crystal  space group  case  method  remark  average volume per atom [Å3/atom]  experiment
NiIr  Cmmm, no. 65  -  SevenNet-l3i5 (machine-learned potential)  -  12.9  -
Sn4Cu3Au  P-3m1, no. 164  -  PET-MAD-S 1.6 (machine-learned potential)  -  19.7  -
ZrHf2S5Se  P3m1, no. 156  -1.5% biaxial strain in the (0001) plane  PBE+D3(BJ)  -  21.5  -
rhombohedral RbGeI3  R3m  +3% biaxial strain in the (10-10) plane  rSCAN  -  46.0  unstrained RbGeI3 (Pm-3m): volume = 43.07 Å³/atom (diffraction)
AgW3  P2/m, no. 10  -0.5% biaxial strain in the (001) plane  PBE  -  16.4  -
epsilon-Fe2N-type W2C  -  -0.75% biaxial strain in the (0001) plane  r²SCAN  -  12.4  -
Ag5Ti3  P4/mmm, no. 123  -  PBE  doubtful  17.5  -
monoclinic InGaO3  C2/m  -  PBE  -  12.0  InGaO3 (P63/mmc): volume = 11.42 Å³/atom (diffraction)
alpha-PbO2-type SnO2  -  -  PBE  -  12.6  SnO2 (P42/mnm): volume = 11.91 Å³/atom (diffraction)
PbMgGe2N4  Cm, no. 8  -  PBE  -  14.4  -
rocksalt TaC  Fm-3m, no. 225  -  AM05  -  10.9  volume = 11.04 Å³/atom (diffraction)
HfZrTiN3  P3m1  -  RPBE  -  11.4  -
B2 RuAl  Pm-3m, no. 221  -  PBE  -  13.5  volume = 13.39 Å³/atom (diffraction)
SnGe  Pmma, no. 51  at 6 GPa  GFN1-xTB (tight binding)  -  26.2  -
MoTiN  Fdd2, no. 43  -  PET-OMat-S (machine-learned potential)  -  12.4  -
Al6Ni  R-3m, no. 166  -  PBEsol  -  15.0  -
BiSrSbO6  P312, no. 149  at 15 GPa  PBEsol  -  13.3  -
CuW  P4/mmm  -  PW91  -  14.1  -
Ge5Si3  Cm, no. 8  -1.5% biaxial strain in the (001) plane  Tersoff (force field)  -  21.1  -
Al3GaP2As2  Pm, no. 6  +2.4% uniaxial strain along [001]  PET-OMAD-S (machine-learned potential)  -  21.8  -
orthorhombic LaTiO3  Pnma  -  CHGNet 0.3.0 (machine-learned potential)  -  12.6  volume = 12.52 Å³/atom (diffraction)
BaSrHf2O6  P4/mmm  +1.5% biaxial strain in the (001) plane  r2SCAN+rVV10  -  14.4  -
Ni2NbSc  Pm, no. 6  -  PBE  -  15.4  -
Al6As2PSb3  Cm, no. 8  -  PET-OMat-S (machine-learned potential)  -  26.3  -
ZnSO4  Pnma, no. 62  -1.6% uniaxial strain along [010]  PET-OMAD-S+D3(BJ) (machine-learned potential)  -  11.1  unstrained ZnSO4 (Pnma): volume = 11.48 Å³/atom (diffraction)
Pb2HfNbO6  P4mm  -  SevenNet-l3i5 (machine-learned potential)  -  14.3  -
Ge5S2Se3  C2/m, no. 12  at 1.5 GPa  r2SCAN+rVV10  -  20.5  -
WMoSTe2Se  Pmn21  +1.2% biaxial strain in the (010) plane  PBE+D3(BJ)  -  21.7  -
SnCu3  Pmmn, no. 59  -  MACE-MPA-0 (machine-learned potential)  -  14.4  volume = 14.05 Å³/atom (diffraction)
inverse trirutile Cr2TeO6  -  +0.75% biaxial strain in the (001) plane  MACE-MPA-0 (machine-learned potential)  not the ground state  11.0  unstrained Cr2TeO6 (P42/mnm): volume = 10.35 Å³/atom (diffraction)
NiSi  P63/mmc  -  LDA  -  14.5  NiSi (Pnma): volume = 12.10 Å³/atom (diffraction)
AlBiO3  R3m, no. 160  -1.2% biaxial strain in the (0001) plane  MACE-MPA-0 (machine-learned potential)  -  11.5  -